EuTiO₃ (I4/mcm, No. 140), +2.4% biaxial strain parallel to (001) / MACE-MPA-0 (machine-learned potential) / volume 12.6 Å³ per atom [experiment: unstrained EuTiO3 (Pm-3m): volume = 11.91 Å³/atom (diffraction)]
VGe2Sb (R3m) / PBEsol / volume 19.2 Å³ per atom
GeSi₂O₆ (C222, No. 21) / PBEsol / volume 14.7 Å³ per atom
ZrI₄ (P2/c, No. 13), +2.4% [100] uniaxial strain / PBE+D3(BJ) / volume 40.2 Å³ per atom
TiMoVN₃ (Imm2, No. 44), 9 GPa / PBEsol / volume 9.0 Å³ per atom
GaSc2BN4 (Pm) / SevenNet-0 (machine-learned potential) / volume 10.5 Å³ per atom
InGaN₂ (P4̄m2, No. 115), +0.5% biaxial strain parallel to (001) / PBEsol / volume 13.4 Å³ per atom
GaSbBN₃ (P3m1, No. 156) / PBE / volume 11.1 Å³ per atom